DFT results

formula	space group	expt.	theory	result
LaAu2InSi	P4/nmm	-	DFT (r2SCAN)	11 component of the elastic stiffness tensor in Voigt notation 155 GPa; 12 component of the elastic stiffness tensor in Voigt notation 50.4 GPa; 13 component of the elastic stiffness tensor in Voigt notation 88.2 GPa; 33 component of the elastic stiffness tensor in Voigt notation 145 GPa; 44 component of the elastic stiffness tensor in Voigt notation 54.7 GPa; 66 component of the elastic stiffness tensor in Voigt notation 40.0 GPa
La$_2$CSe	R-3m	-	DFT (r2SCAN)	G 46.5 GPa; E-modulus 118 GPa; negative ratio of transverse to axial strain 0.26; crystal density 6.15 g/cm3; bulk modulus (K) 83.3 GPa; universal elastic anisotropy index 0.36
Sc2HfAl9	P4/mmm	-	DFT (r2SCAN)	L* value 80; color coordinate a* -3; b* (CIELAB color) -1; CIE 1976 a,b chroma 3
Te	R-3	Te (P3121): longitudinal speed of sound = 2610 m/s, Debye temperature = 153 K (low temperature limit); Te (P3221): transverse speed of sound = 1.41 km/s (polycrystal, 98% dense, ultrasonic pulse-echo)	r²SCAN+rVV10	B/G ratio 1.45; v$_l$ 2.57 km s⁻¹; shear-wave speed c$_s$ 1.54 km s⁻¹; average speed of sound 1.71 km s⁻¹; Debye temperature T$_D$ 156 K; minimum lattice thermal conductivity 0.30 W m⁻¹ K⁻¹